First-principles data

formula & space group & case & method & result & lab value \\
\hline
CsPt3IrTe2S6 & P-3m1, No. 164 & - & a learned potential, on slabs that it relaxed and DFT didn't & ⟨γ⟩_Wulff (MLIP-relaxed slabs, not DFT-relaxed) 0.43 J m-2; Wulff area fraction of the main facet family from slabs relaxed with a machine-learning potential but not with DFT 58 %; flatness of the equilibrium crystal shape from slabs relaxed with a machine-learning potential rather than DFT 3.82; Wulff shape elongation (MLIP-relaxed slabs, no DFT relaxation) 1; sphericity of the equilibrium crystal shape from slabs relaxed with a machine-learning potential rather than DFT 0.70 & - \\
(10-14) BaLaTe2 surface & R-3m, No. 166 & - & r2SCAN+rVV10 & surface energy γ 0.50 J m-2 & - \\
Ag2SiTe2Se & Cmc21, No. 36 & - & HSE06+D3 & atomic volume 26.9 Å^3/atom & - \\
CaGdTl2 & Amm2 & (001) surface & RPBE & ΔE_N (RPBE) -1.12 eV & - \\
NiZn5As4 & P-42m & - & r2SCAN & magnetization M 0.00 μ_B/atom & - \\
Ti4Al3Si & I4/mmm & - & r2SCAN & magnetization M 0.00 μ_B/atom & - \\
Cd3Te2Se & Cc, No. 9 & - & HSE06 & calculated electronic band gap 1.46 eV & - \\
Ba2LuSi2O6F3 & P4/mmm, No. 123 & - & an estimate of Ce³⁺'s light (r2SCAN+U ΔSCF and a learned potential's force constants, scaled to measurement) & predicted energy of the 5d–4f luminescence of Ce³⁺ 3.29 eV & - \\
Nb48CuC24 & P-31m, No. 162 & no spin & r2SCAN & density 7.83 g cm⁻³; cohesive energy per atom 7.31 eV per atom; density of states at the Fermi level 0.387 per eV per atom & - \\
CsNi8Cu12Te4 & P4/mmm, No. 123 & - & r2SCAN+rVV10 & atomic volume 16.8 Å^3/atom & - \\
(011) ThMnB2 surface & Pnma, No. 62 & - & r2SCAN & workfunction 2.64 eV & - \\
(112) LaIrSi3 surface & I4mm, No. 107 & - & r2SCAN & surface energy γ 1.38 J m-2 & - \\
MgSi4C4O & R3m, No. 160 & - & an optimally tuned hybrid (PBE-based) & calculated smallest vertical gap minus fundamental gap at the optimally tuned hybrid level 1.08 eV; tuned fraction of short-range exact exchange 23.7 %; mean-square spread of the Wannier orbital chosen for optimal tuning 1.99 Å² & - \\
(0001) Ca2N surface & R-3m, No. 166 & - & r2SCAN+rVV10 & workfunction 3.60 eV & Ca2N (R-3m): work function = 3.5 eV (photoemission) \\
SrAg2V4O12 & P4/nbm, No. 125 & - & r2SCAN & E_f -2.33 eV per atom & - \\
Ta6W5Sn2 & P4/mmm, No. 123 & compare: mixture & LDA & LDA equilibrium volume 17.54 Å^3/atom; E_f (LDA) -0.072 eV per atom & - \\
Zr3C2Bi2 & R-3m & - & r2SCAN+D4 & exfoliation energy 19.6 meV Å⁻²; E_exf (no vdW term) 6.2 meV Å⁻² & - \\
LaInSe & P4/nmm & - & r2SCAN+rVV10 & density 6.45 g cm⁻³; formation energy with respect to competing phases 134 meV/atom; cohesive energy per atom 4.64 eV per atom; density of states at the Fermi level 0.42 per eV per atom & - \\
Ca8Pt & Fm-3m, No. 225 & element: Pt & r2SCAN & surface energy of the most stable facet and termination 0.45 J m-2; work function Φ for the most stable facet and termination 2.96 eV; exposed Pt fraction on the most stable surface (top view) 7 % & - \\
(110) LaCoSi surface & P213, No. 198 & no spin & r2SCAN & workfunction 2.63 eV & LaCoSi (P4/nmm): work function = 2.7 eV \\
luzonite-type Ga3AlAs4 & - & - & the study of doping limits (r2SCAN, against HSE06's band edges) & n-type pinning energy below the CBM -0.22 eV; p-type Fermi-level pinning energy above the valence-band maximum -0.59 eV & - \\
CuTe2I & P21/c, No. 14 & - & r2SCAN+D4 & density 5.80 g cm⁻³; formation energy with respect to competing phases -25 meV/atom & - \\
(130) CsAgZrS3 surface & Cmcm, No. 63 & - & r2SCAN+rVV10 & VBM depth below vacuum 4.63 eV & - \\
(01-2) Co16Si7BP8 surface & P1, No. 1 & no spin & r2SCAN & surface energy γ 2.13 J m-2 & - \\
TmTa2Pt15Sn2 & P4/mmm, No. 123 & - & r2SCAN & density 19.00 g cm⁻³; formation energy with respect to competing phases 10 meV/atom; density of states at the Fermi level 0.17 per eV per atom & - \\
NaIn5Se4S4 & F-43m & - & r2SCAN+rVV10 & density 4.97 g cm⁻³; formation energy with respect to competing phases 82 meV/atom; cohesive energy per atom 3.42 eV per atom & - \\
(101) anatase TiO2 surface & - & - & r2SCAN & VBM depth below vacuum 7.74 eV & ionisation energy = 8.07 eV ((101) face, photoelectron spectroscopy) \\
PdHf8As4Te8 & R-3m & - & r2SCAN & bulk modulus B0 58 GPa & - \\
Y2VO4(AsO4) & I-4m2, No. 119 & - & GW (G0W0 from r2SCAN) & calculated electronic band gap 6.01 eV & - \\
Ta4NbRe5 & I4/mmm, No. 139 & - & r2SCAN & density 17.92 g cm⁻³; formation energy with respect to competing phases 0 meV/atom; cohesive energy per atom 8.07 eV per atom; density of states at the Fermi level 0.22 per eV per atom & - \\
SiH & P-3m1 & - & HSE06+D3 & calculated electronic band gap 2.68 eV & - \\
SrHgO2 & R-3m, No. 166 & - & r2SCAN & atomic volume 20.2 Å^3/atom & SrHgO2 (P3221): volume = 20.14 Å³/atom (diffraction) \\